CsYBiH (P3m1, #156) by SCAN0 → theoretical lowest direct bandgap 3.339 eV
In3GaP2Sb2 (C2, #5), +2% (100) biaxial strain by evGW@r²SCAN → theoretical lowest direct bandgap 0.703 eV
Ca2Cd2AsS2Cl (Imm2, #44) by OFR2 → theoretical lowest direct bandgap 0.643 eV
B2PAs (P-4m2, #115) by WC → theoretical lowest direct bandgap 1.415 eV
WMoS3Se (P3m1), +3.6% uniaxial strain along [0001], other dimensions held by GFN1-xTB (tight binding) (remark: doubtful: it relaxed to a cell whose proportions differ from the given one's by over 8%) → theoretical lowest direct bandgap 0.656 eV
MgZn2O3 (I-4m2, #119), under 5 GPa pressure by PBEsol → theoretical lowest direct bandgap 1.483 eV; vs lab value: MgZn2O3 (alloy, P63mc): band gap = 3.99 eV (film, optical transmission)
Ge3Si7 (Imm2, #44) by sX-LDA → theoretical lowest direct bandgap 0.648 eV
chalcopyrite ZnSiP2 (I-42d), at 5 GPa by PBE0 → theoretical lowest direct bandgap 2.539 eV; vs lab value: ZnSiP2 (chalcopyrite, I-42d) at ambient pressure: smallest direct gap = 2.96 eV (298 K, at Gamma)
Cd2ZnSe3 (I-4m2, #119), under 3 GPa pressure by PBEsol → theoretical lowest direct bandgap 0.732 eV; vs lab value: Cd2ZnSe3 (alloy, P63mc) at ambient pressure: band gap = 1.99 eV (295 K, photoluminescence)
CaZnBr2 (R-3m, #166) by HSE06 → theoretical lowest direct bandgap 3.339 eV
Mg3Cd2Se5 (R-3m) by HSE06 → theoretical lowest direct bandgap 2.094 eV
Sr5MgS6 (C2/m, #12), uniaxial strain ε = -2.4% along [010] by DD-r²SCANH → theoretical lowest direct bandgap 4.801 eV
akimotoite (MgSiO3) (R-3, #148) by SCAN+rVV10 → theoretical lowest direct bandgap 7.222 eV; vs lab value: MgSiO3 (enstatite, Pbca): band gap = 8.8 eV (300 K, normal-incidence specular reflectance)
HfRhBi (F-43m, #216) by rSCAN → theoretical lowest direct bandgap 0.593 eV
SrCu2SiS4 (I-42m, #121), +3.6% (001) biaxial strain by PBEsol → theoretical lowest direct bandgap 0.978 eV; vs lab value: unstrained SrCu2SiS4 (P31): smallest direct gap = 3.4 eV (powder, diffuse reflectance)
CsRb2InBr3Cl (Pm, #6), -0.8% (001) biaxial strain by sX-LDA → theoretical lowest direct bandgap 3.725 eV
wurtzite BP (P63mc), +1% biaxial strain in the (10-10) plane by r²SCAN0 → theoretical lowest direct bandgap 4.359 eV, energy relative to the unstrained structure 3.228 meV/atom, average in-plane stress (tensile positive) 4.735 GPa; vs lab value: BP (F-43m): smallest direct gap = 4.25 eV (film, photo- and electroreflectance)
InGa2AlSb4 (I-4), +3% uniaxial strain along [110] by PBEsol (remark: doubtful: the gap is so narrow that the bands may be crossed or inverted) → theoretical lowest direct bandgap 0.115 eV
Li3PSe4 (Pmn2_1, #31) by HSEsol → theoretical lowest direct bandgap 2.926 eV
InAl3P2Sb2 (R3m, #160), +1% (0001) biaxial strain by r²SCAN0 → theoretical lowest direct bandgap 2.044 eV
CsRb2MgBr5 (Immm, #71), -1.5% (100) biaxial strain by DD-r²SCANH+SOC → theoretical lowest direct bandgap 6.810 eV
Mg4ZnSSeTe3 (Cm) by PBEsol → theoretical lowest direct bandgap 1.501 eV
Ba2HfO4 (I4/mmm, #139) by GW (G0W0@PBEsol) → theoretical lowest direct bandgap 4.893 eV
SrBaO4 (C2/m, #12) by DD-r²SCANH → theoretical lowest direct bandgap 5.679 eV